Computed values

crystal & symmetry & case & theory & remark & result & lab value \\
\hline
ordered PtCd$_{0.5}$Zn$_{0.5}$ & P4/mmm & In$_{\mathrm{Cd}}$, site fraction 1/8 & DFT-LDA & - & density of states within about 0.4 eV of the Fermi energy 0.226 states/eV per atom & - \\
HfGeSi$_{4}$N$_{8}$ & Pm & - & DFT (PBEsol) & - & effective mass of electrons 0.91 m_e & - \\
ordered ZnS$_{0.8}$Te$_{0.2}$ & I-4m2 & (100)-oriented surface, t$_{film}$ = 3.9 Å & hybrid DFT (HSE06) & doubtful: the cells may differ in a second way, such as a distortion that only some of them made, so their differences needn't come from the stated change & ionisation energy 5.47 eV & - \\
boron nitride & P-6m2 & two-dimensional (2D) nanosheet, 3L & rev-vdW-DF2 & - & E$_{vac}$ − E$_{CBM}$ 1.56 eV & BN (cubic, F-43m): electron affinity -0.3 eV \\
ordered K$_{0.5}$Na$_{0.5}$ZnF$_{3}$ & Fm-3m & - & vdW-DF-C09 & - & isotropic shear modulus μ (Hill approximation) 38.78 GPa; E$_{VRH}$ 100.5 GPa; highest Γ-point phonon frequency of the simulation cell 537.0 cm^-1; Poisson's ratio (Voigt–Reuss–Hill average) 0.296; longitudinal sound velocity v$_{l}$ (polycrystalline) 5.875 km s⁻¹; transverse elastic wave velocity in the polycrystal 3.161 km s⁻¹ & - \\
TiHf$_{2}$N$_{3}$ & Immm & (001)-oriented surface, t$_{film}$ = 4.7 Å & rev-vdW-DF2 & - & calculated band gap 0.00 eV & - \\
Ga2PSb & P3m1 & (11-20) surface, 8.1 Å film & DFT (PBE) & doubtful: it includes the strain energy of another functional's geometry & surface energy γ 0.36 J/m^2 & - \\
monoclinic indium monoselenide & - & two-dimensional (2D) nanosheet, 3L & PBE0@PBE & - & calculated min. direct gap 2.770 eV & bulk InSe (rhombohedral, R3m): smallest direct gap 1.35 eV \\
Ge$_{2}$BiSbTe$_{5}$ & Cm & - & PET-OMat-S (machine-learned potential) & - & volume 33.3 A^3/atom & - \\
Ni$_{3}$CoFe$_{4}$ & Cmmm & V$_{\mathrm{Ni}}^{0}$ (next to 2 Co, 8 Fe and 2 Ni), 32-atom host supercell & DFT (r2SCAN) & - & density of states within about 0.4 eV of the Fermi energy 0.756 states/eV per atom; spin polarization near the Fermi level -64.26 %; total spin moment per cell 60.17 μ_B; largest single-site spin moment (m$_{max}$) 2.985 μ_B & - \\
ZrSSe & Imma & (110) surface, 10.7 Å film & SCAN & doubtful: it includes the strain energy of another functional's geometry & surface energy γ 0.52 J/m^2 & - \\
ordered Ta$_{0.25}$Nb$_{0.75}$N & P-6m2 & - & DFT (r2SCAN) & - & density of states within about 0.4 eV of the Fermi energy 0.087 states/eV per atom & - \\
Ag$_{2}$PAs$_{2}$Br & Pmn2$_{1}$ & - & DFT (PBE) & - & density of states within about 0.4 eV of the Fermi energy 0.367 states/eV per atom & - \\
orthorhombic iron(II) disulfide & - & (001)-oriented surface, t$_{film}$ = 5.1 Å & hybrid DFT (HSE06) & doubtful: the k-mesh, or the interpolation on it, may be too coarse & ionisation energy 5.23 eV & - \\
alpha-tin monoselenide & Pnma & two-dimensional (2D) nanosheet, 1-layer-thick film & HSE06@PBE & doubtful: the k-points may have missed a band edge, or a crossing of bands & calculated band gap 1.46 eV & SnSe (alpha phase, Pnma): band gap 1.4 eV (few layers, film, 6 layers, 4.2 K, scanning tunneling spectroscopy) \\
ordered Al$_{0.25}$Ga$_{0.75}$Sb$_{0.25}$As$_{0.75}$ & R3m & - & DFT-LDA & doubtful: it includes the strain energy of another functional's geometry & Al$_{4}$SbAs$_{3}$–Ga$_{4}$SbAs$_{3}$ mixing energy (P-43m endmembers as reference) 3.715 meV atom⁻¹ & - \\
Ge3C & P63mc & (10-10) surface, 15.6 Å film & DFT-LDA & doubtful: it includes the strain energy of another functional's geometry & surface energy γ 0.45 J/m^2 & - \\
full-Heusler AlRu$_{2}$Ti & - & V$_{\mathrm{Ru}}^{0}$, 32-atom host supercell & rev-vdW-DF2 & doubtful & density of states within about 0.4 eV of the Fermi energy 0.711 states/eV per atom & - \\
WTaSi$_{4}$ & Cmmm & V$_{\mathrm{Si}}^{0}$ (next to 5 Si, 3 Ta and 2 W), 36-atom supercell, referenced to the pure elements & DFT (r2SCAN) & - & defect formation enthalpy ΔH$_{f}$ 3.04 eV & - \\
Mo$_{2}$WNb$_{2}$ & C2/m & (110)-oriented surface, t$_{film}$ = 4.2 Å & DFT (PBEsol) & - & density of states within about 0.2 eV of the Fermi energy 1.152 states/eV per atom & - \\
ordered Sn$_{0.1}$Si$_{0.4}$Ge$_{0.5}$ & Cm & Sb$_{\mathrm{Si}}$ (site 4 of 4), site fraction 1/12 & DFT (PBEsol) & - & a 6.995 angstrom; lattice parameter b 4.042 angstrom; unit-cell parameter c 16.58 angstrom; mean dopant–neighbour distance over the 4 closest atoms 2.658 angstrom; relative change in mean atomic volume 2.062 % & - \\
ordered Cd$_{0.4}$Zn$_{0.6}$S$_{0.6}$Se$_{0.4}$ & R3m & (11-20)-oriented surface, t$_{film}$ = 8.0 Å & hybrid DFT (HSE06) & - & ionisation energy 6.65 eV & - \\
ordered AlP$_{0.6}$As$_{0.4}$ & R3m & P$_{\mathrm{As}}^{0}$ (site 2 of 2), 30-atom host supercell & HSE06@PBE & - & calculated largest gap near E$_{F}$ 2.057 eV; calculated HOMO-LUMO gap 2.057 eV & - \\
ordered In$_{0.5}$Al$_{0.25}$Ga$_{0.25}$P$_{0.75}$As$_{0.25}$ & Cm & - & HSE06@PBE & - & calculated band gap 1.50 eV & - \\
SbVO$_{4}$ & I-4m2 & - & DFT (r2SCAN) & not the ground state & density of states within about 0.2 eV of the Fermi energy 0.109 states/eV per atom; spin polarization near the Fermi level 99.40 %; largest single-site spin moment (m$_{max}$) 1.532 μ_B & - \\
VFeTe$_{4}$ & P-6m2 & v$_{\mathrm{Te}}^{0}$ (next to 3 Fe), 24-atom supercell, referenced to the pure elements & rev-vdW-DF2 & - & defect formation enthalpy ΔH$_{f}$ 0.75 eV & - \\
B2 AgSc & - & - & DFT (r2SCAN) & - & density of states within about 0.4 eV of the Fermi energy 0.815 states/eV per atom & - \\
MoZrLi$_{2}$O$_{6}$ & R-3 & - & MACE-MPA-0 (machine-learned potential) & - & volume 11.4 A^3/atom & - \\
monoclinic barium bismuthate & C2/m & - & SevenNet-l3i5 (machine-learned potential) & - & E$_{f}$ -1.82 eV/atom & - \\
β-germanium(IV) nitride & P6$_{3}$/m & V$_{\mathrm{N}}^{0}$ (site 1 of 2), Ge-rich limit, 28-atom supercell & MACE-MPA-0 (machine-learned potential) & - & defect formation enthalpy ΔH$_{f}$ 1.75 eV & - \\
ordered Ge$_{0.5}$Si$_{0.5}$O$_{2}$ & P2$_{1}$/c & (001)-oriented surface, t$_{film}$ = 4.7 Å & HSE06@PBE & - & E$_{vac}$ − E$_{CBM}$ 3.45 eV & - \\
Al$_{3}$CuNi & P3m1 & (11-20)-oriented surface, t$_{film}$ = 6.1 Å & DFT-LDA & - & density of states within about 0.2 eV of the Fermi energy 0.357 states/eV per atom & - \\